Calculated properties

We ran HSE on LiGeTaO5 (No. 15) and found that its calculated E_gap is 5.50 eV.
We ran DD-r2SCANH with spin-orbit coupling on Cs2NaIrF6 (No. 166) and found that its calculated E_gap is 7.47 eV.
We ran HSE on Cs2CaYBr6 (P-3m1) and found that its calculated E_gap is 1.41 eV.
When Li2Cr3WO8 (No. 9) is calculated with r2SCAN+U, the calculated E_gap is 1.44 eV.
We ran HSEsol on SrI2 (No. 61) and found that its calculated E_gap is 4.90 eV.
We ran r2SCAN+rVV10 on BiSb3O8 (No. 5) and found that its calculated E_gap is 3.12 eV.
When RbSb2O5F (No. 8) is calculated with HSE, the calculated E_gap is 4.60 eV.
Experiment gives Ce2O3 (P-3m1) a band gap of 2.4 eV (optical measurement). We ran HSE on A-type Ce2O3 and found that its calculated E_gap is 2.91 eV.
When LuNbPd2Sn2 (I-42d) is calculated with HSE, the calculated E_gap is 0.91 eV.
When Tl2PtI2Cl4 (No. 139) is calculated with r2SCAN+rVV10, the calculated E_gap is 0.65 eV.
We ran HSE on SrPb2(PF6)F5 (No. 1) and found that its calculated E_gap is 6.02 eV.
We ran r2SCAN+rVV10 on LiMgNi3Ga (No. 186) (spin polarisation off) and found that its calculated E_gap is 0.00 eV.
We ran HSE on Ag2BiSbS4 (No. 166) and found that its calculated E_gap is 0.74 eV.
We ran GGA-PBE on Cs2LiSbS4 (No. 70) and found that its calculated E_gap is 2.04 eV.
We ran HSE on CsRbMgGe4 (No. 216) and found that its calculated E_gap is 1.59 eV.
When HfBe2C2 (P-3m1) is calculated with HSE, the calculated E_gap is 0.00 eV.
We ran HSE on BaLa2Se4 (No. 122) and found that its calculated E_gap is 2.60 eV.
We ran HSE on PbPtF6 (No. 166) and found that its calculated E_gap is 4.00 eV.
We ran r2SCAN+U on monoclinic FePO4 (P21/c) and found that its calculated E_gap is 3.02 eV.
When Li2RuH8 (Cm) is calculated with r2SCAN+rVV10, the calculated E_gap is 4.15 eV.
When chalcopyrite CuBSe2 is calculated with HSE, the calculated E_gap is 2.40 eV.
When Mg(BF4)2 (C2/m) is calculated with HSE, the calculated E_gap is 10.82 eV.
When NaCrGe2O6 (C2/c) is calculated with r²SCAN, the calculated E_gap is 2.56 eV.
We ran r²SCAN on Be2(CO3)F2 (Pba2) and found that its calculated E_gap is 6.83 eV.
We ran HSE on BeF2 (No. 217) and found that its calculated E_gap is 10.27 eV.
When Na2MgGe (No. 63) is calculated with GGA-PBE, the calculated E_gap is 0.00 eV.
We ran HSE on RbV(AsO4)2 (No. 12) and found that its calculated E_gap is 2.37 eV.
We ran HSE on TbScS3 (No. 155) (remark: 4f levels left out) and found that its calculated E_gap is 2.87 eV.
When KCaP (P4/nmm) is calculated with HSE, the calculated E_gap is 2.39 eV.
We ran DD-r2SCANH with spin-orbit coupling on Cs2SrI2Cl2 (No. 139) and found that its calculated E_gap is 6.58 eV.
When TlCaI3 (No. 161) is calculated with HSEsol, the calculated E_gap is 4.37 eV.
We ran HSE on Li3AgI4 (No. 31) and found that its calculated E_gap is 4.44 eV.